Computed values

When Zr2NiZn (P4/mmm) is calculated with hybrid DFT (HSE06), the density of states within about 0.2 eV of the Fermi energy is 0.877 states/eV per atom and the mean carrier speed at the Fermi energy is 3.169 10⁵ m/s.
We ran r2SCAN+SOC on Sn2PbSi (I-42d) (+1% uniaxial strain parallel to [110]) and found that its density of states within about 0.2 eV of the Fermi energy is 0.058 states/eV per atom.
We ran optB86b-vdW on TiVPd2Si4 (P4/mmm) and found that its density of states within about 0.2 eV of the Fermi energy is 0.601 states/eV per atom.
When barium antimonate (P4/mmm) (+2% (001) biaxial strain) is calculated with AM05, the density of states within about 0.2 eV of the Fermi energy is 0.264 states/eV per atom.
We ran DFT (LDA) on Cu3Au-type PdCu3 (pressure: 3 GPa) and found that its density of states within about 0.2 eV of the Fermi energy is 0.369 states/eV per atom and its mean carrier speed at the Fermi energy is 7.100 10⁵ m/s.
We ran AM05 on Mg2TiCd (P4/mmm) (remark: not the ground state) and found that its density of states within about 0.2 eV of the Fermi energy is 0.978 states/eV per atom, its mean carrier speed at the Fermi energy is 2.988 10⁵ m/s and its max. atomic spin moment m_s is 0.000 μB.
We ran PBEsol+SOC on ScCoSi (P4/nmm) and found that its density of states within about 0.2 eV of the Fermi energy is 0.676 states/eV per atom.
When PtRhAl2 (I-4m2) (fixed PtNiAl2 cell) is calculated with DFT (LDA), the density of states within about 0.2 eV of the Fermi energy is 0.424 states/eV per atom and the mean carrier speed at the Fermi energy is 5.807 10⁵ m/s.
We ran DFT-PBEsol on VIr3 (Pm-3m) (at 3 GPa) and found that its density of states within about 0.2 eV of the Fermi energy is 0.548 states/eV per atom and its mean carrier speed at the Fermi energy is 4.773 10⁵ m/s.
When A15 Nb3Rh (+2% (111) biaxial strain) is calculated with hybrid DFT (HSE06), the density of states within about 0.2 eV of the Fermi energy is 0.408 states/eV per atom, the strain energy per atom is 12.90 meV atom⁻¹ and the average in-plane stress (tensile positive) is 6.082 GPa.
We ran r2SCAN+SOC on ZrTiZn (P4/nmm) and found that its density of states within about 0.2 eV of the Fermi energy is 1.031 states/eV per atom.
We ran DFT (r2SCAN) on NbZr3N4 (Pmmm) (on the lattice of HfZr3N4) and found that its density of states within about 0.2 eV of the Fermi energy is 0.361 states/eV per atom.
We ran hybrid DFT (HSE06) on MgHfAg2 (Fm-3m) and found that its density of states within about 0.2 eV of the Fermi energy is 0.388 states/eV per atom and its mean carrier speed at the Fermi energy is 6.790 10⁵ m/s.
When CaFe2Al3 (P4/mmm) (shear strain of +3.38% between the [110] and [001] directions) is calculated with DFT-PBEsol (remark: doubtful: it relaxed to a cell whose proportions differ from the given one's by over 8%), the density of states within about 0.2 eV of the Fermi energy is 0.905 states/eV per atom, the spin polarization around the Fermi energy is -55.64 %, the max. atomic spin moment m_s is 0.578 μB, the strain energy per atom is 4.565 meV atom⁻¹ and the shear component of the stress tensor is 2.921 GPa.
We ran DFT (r2SCAN) on manganese aluminum boride MAB phase (Cmmm) and found that its density of states within about 0.2 eV of the Fermi energy is 0.318 states/eV per atom, its spin polarization around the Fermi energy is 65.31 % and its max. atomic spin moment m_s is 0.535 μB. In experiments on it, the ordered moment is 0.71 μB (for Mn, 1.6 K, neutron powder diffraction).
We ran hybrid DFT (HSE06) on Ca2AgAu (Amm2) and found that its density of states within about 0.2 eV of the Fermi energy is 0.471 states/eV per atom and its mean carrier speed at the Fermi energy is 6.283 10⁵ m/s.
When MnPd2In (Fm-3m) (at 2.5 GPa) is calculated with DFT-PBEsol, the density of states within about 0.2 eV of the Fermi energy is 0.473 states/eV per atom, the mean carrier speed at the Fermi energy is 6.893 10⁵ m/s, the spin polarization around the Fermi energy is -22.50 % and the max. atomic spin moment m_s is 3.828 μB. Experimentally, MnPd2In (Fm-3m) at ambient pressure has an ordered moment of 4.3 μB (powder, for Mn, neutron diffraction).
When MoCuAl2 (P4/mmm) is calculated with HISS, the density of states within about 0.2 eV of the Fermi energy is 0.174 states/eV per atom, the spin polarization around the Fermi energy is 24.08 %, the G_VRH is 103.7 GPa, the VRH Young's modulus is 256.4 GPa, the elastic stiffness constant C11 is 285.4 GPa and the elastic stiffness constant C12 is 92.04 GPa.
We ran DFT-PBEsol on MgPtP (P-6m2) and found that its density of states within about 0.2 eV of the Fermi energy is 0.325 states/eV per atom, its mean carrier speed at the Fermi energy is 8.753 10⁵ m/s, its G_VRH is 28.32 GPa, its VRH Young's modulus is 78.20 GPa, its elastic stiffness constant C11 is 242.9 GPa and its elastic stiffness constant C12 is 178.5 GPa.
We ran PBEsol+U on La2Ni2Ga (Immm) (fixed Y2Ni2Ga cell) and found that its density of states within about 0.2 eV of the Fermi energy is 0.720 states/eV per atom.
We ran r2SCAN+rVV10 on ScTiAu4Al2 (P4/mmm) and found that its density of states within about 0.2 eV of the Fermi energy is 0.313 states/eV per atom.
We ran r2SCAN+D3(BJ) on AgCuSi (F-43m) and found that its density of states within about 0.2 eV of the Fermi energy is 0.361 states/eV per atom and its mean carrier speed at the Fermi energy is 11.29 10⁵ m/s.
We ran DFT (r2SCAN) on HgGa4P4Te (R3m) (-3.6% biaxial strain in the (0001) plane) and found that its density of states within about 0.2 eV of the Fermi energy is 0.138 states/eV per atom, its strain energy per atom is 29.93 meV atom⁻¹ and its average in-plane stress (tensile positive) is -5.956 GPa.
We ran DFT-PBEsol on In4BP4Bi (Imm2) and found that its density of states within about 0.2 eV of the Fermi energy is 0.115 states/eV per atom.
We ran hybrid DFT (HSE06) on PtNiSi (P3m1) (+3.6% uniaxial strain along [1-100]) and found that its density of states within about 0.2 eV of the Fermi energy is 0.307 states/eV per atom, its strain energy per atom is 7.536 meV atom⁻¹ and its stress along the uniaxial loading direction (positive for tension) is 4.481 GPa.
When TaRh2Cu (P4/mmm) is calculated with DFT-PBEsol, the density of states within about 0.2 eV of the Fermi energy is 0.164 states/eV per atom, the mean carrier speed at the Fermi energy is 5.592 10⁵ m/s, the G_VRH is 116.4 GPa, the VRH Young's modulus is 303.4 GPa, the elastic stiffness constant C11 is 372.1 GPa and the elastic stiffness constant C12 is 165.5 GPa.
We ran OFR2 on LaIn2 (Fd-3m) and found that its density of states within about 0.2 eV of the Fermi energy is 0.591 states/eV per atom.
When TiVAl6 (P4/mmm) is calculated with DFT-PBEsol, the density of states within about 0.2 eV of the Fermi energy is 0.350 states/eV per atom.
We ran DFT (r2SCAN) on Nb3Ir5 (Amm2) and found that its density of states within about 0.2 eV of the Fermi energy is 0.610 states/eV per atom.
We ran DFT-PBEsol on Au2Pd (I4/mmm) and found that its density of states within about 0.2 eV of the Fermi energy is 0.300 states/eV per atom, its mean carrier speed at the Fermi energy is 9.187 10⁵ m/s, its Drude plasma energy ħω_p averaged over directions is 6.739 eV, its in-plane Drude plasma frequency is 6.418 eV, its free-carrier plasma energy in the c direction is 7.338 eV and its ρ × λ (directional average) is 10.74 10⁻¹⁶ Ω m².
We ran optB88-vdW on ScAuZn2 (I4/mmm) (fixed ScIrZn2 cell) and found that its density of states within about 0.2 eV of the Fermi energy is 0.493 states/eV per atom and its mean carrier speed at the Fermi energy is 4.442 10⁵ m/s.
We ran hybrid DFT (HSE06) on Sc3ZnO (P63/m) and found that its density of states within about 0.2 eV of the Fermi energy is 0.876 states/eV per atom.